Simulation summary

| Compound | Symmetry | System | experiment | Functional | Remark | Result |
|---|---|---|---|---|---|---|
| rhombohedral SrBa$_{2}$SeO$_{6}$ | R$\bar{3}$, rhombohedral | at the lattice parameters of Ba$_{2}$SrTeO$_{6}$ | - | DFT (PBEsol) | - | computed band gap 2.10 eV |
| rhombohedral GeSi$_{3}$ | R3m, rhombohedral | ε$_{biax}$ = +2.4% in the (0001) plane | - | DFT (PBEsol) | - | mean in-plane stress, positive in tension 4.519 GPa |
| trigonal In$_{4}$TeSe$_{2}$S | P3m1, trigonal | - | - | PBEsol+D3 | - | lowest optical phonon at the zone centre (negative if imaginary) 20.43 cm⁻¹ |
| GaAlO3 | Cm | +1.5% biaxial strain in the (100) plane | GaAlO3 (alloy, R-3c): band gap = 6.45 eV (film, XPS energy-loss onset) | DFT (PBEsol) | - | computed smallest direct gap 3.192 eV |
| W3ReS2Se6 | Pm | +1.5% biaxial strain in the (001) plane, other dimensions held | - | DFT-LDA | - | density of states within about 0.4 eV of the Fermi level 0.214 states/eV per atom |
| hexagonal Al$_{3}$Zr$_{4}$C$_{6}$ | P6$_{3}$/mmc, hexagonal | - | - | revTPSS | - | computed band gap 0.00 eV |
| HgHfCO | P3m1 | - | - | MACE-MPA-0 (machine-learned potential) | - | volume 16.7 Å³/atom |
| tetragonal SnHf$_{2}$Sr$_{3}$O$_{9}$ | P4/mmm, tetragonal | at 2.5 GPa | - | DFT (PBE) | - | hole mass (harmonic mean over directions) 1.329 m_e |
| NiCuAl2 | Imm2 | -0.5% uniaxial strain along [001] | - | DFT (PBEsol) | - | longest distance from Ni to its first shell of neighbours 2.780 Å |
| orthorhombic VKOS | Pmm2, orthorhombic | - | - | SevenNet-0 (machine-learned potential) | doubtful: it relaxed to a cell whose proportions differ from the given one's by over 8%; without LO-TO splitting | highest zone-center phonon frequency 473 cm-1 |
| SnSi2O6 | C2 | +3% uniaxial strain along [100], other dimensions held | - | DFT (PBEsol) | - | mean distance to the nearest neighbour 1.661 Å; shortest distance from O to its first shell of neighbours 1.622 Å; longest distance from O to its first shell of neighbours 1.637 Å |
| hexagonal ScLuY$_{2}$O$_{6}$ | P$\bar{6}$m2, hexagonal | - | - | DFT (PBEsol) | - | bulk modulus 156 GPa |
| tetragonal GaSc$_{3}$N$_{4}$ | P4/mmm, tetragonal | at the lattice parameters of Sc$_{3}$InN$_{4}$ | - | DFT (PBE) | - | computed smallest direct gap 0.340 eV |
| monoclinic As$_{2}$Sb$_{2}$S$_{3}$Te$_{3}$ | Cm, monoclinic | - | - | PET-OMat-S (machine-learned potential) | doubtful: it relaxed to a cell whose proportions differ from the given one's by over 8% | formation energy -0.07 eV/atom |
| rhombohedral HfMg$_{2}$GeO$_{6}$ | R3, rhombohedral | ε$_{biax}$ = +0.75% in the (0001) plane | - | HSE06@PBE | - | computed smallest direct gap 5.317 eV |
| hexagonal Pd$_{6}$GeSi$_{2}$ | P$\bar{6}$, hexagonal | at 3 GPa | - | DFT (r2SCAN) | - | density of states within about 0.2 eV of the Fermi level 0.218 states/eV per atom |
| orthorhombic TiNiGeV | Pmn2$_{1}$, orthorhombic | - | - | PET-OMat-S (machine-learned potential) | without LO-TO splitting | highest zone-center phonon frequency 310 cm-1 |
| rhombohedral Zr$_{5}$C$_{2}$N$_{3}$ | R$\bar{3}$m, rhombohedral | ε$_{biax}$ = +3% in the (0001) plane | - | DFT (PBEsol) | - | density of states within about 0.2 eV of the Fermi level 0.258 states/eV per atom; energy relative to the unstrained cell 33.67 meV/atom; mean in-plane stress, positive in tension 14.20 GPa |
| monoclinic AlGaPSb | Pm, monoclinic | - | - | HSE06@PBE | - | computed band gap 0.80 eV |
| orthorhombic W$_{2}$NbSi$_{6}$ | C222, orthorhombic | - | - | PET-OMAD-S (machine-learned potential) | - | volume 13.6 Å³/atom |
| calcite-type vanadium(III) borate | - | under biaxial strain of +1% in the (0001) plane, other dimensions fixed | unstrained VBO3 (R-3c): net moment = 0.362 μB/atom (from static magnetisation) | DFT (PBEsol) | - | net magnetic moment 0.40 μB/atom |
| tetragonal SbTiO$_{3}$ | P4mm, tetragonal | - | - | DFT (PBEsol) | - | density 5.643 g/cm³; mean distance to the nearest neighbour 1.962 Å; lattice constant a 3.789 Å; lattice constant c 4.460 Å; mean distance from the Ti site to its 6 nearest neighbours 2.091 Å |
| cubic PtBaP | P2$_{1}$3, cubic | - | - | DFT (PBEsol) | - | volume 23.1 Å³/atom |
| orthorhombic Ti$_{2}$ZrNbSi$_{4}$ | Pmmm, orthorhombic | +1.6% axial strain in the [001] direction | - | PET-OMAD-S (machine-learned potential) | - | energy relative to the unstrained cell 1.934 meV/atom; uniaxial stress, positive in tension 2.524 GPa |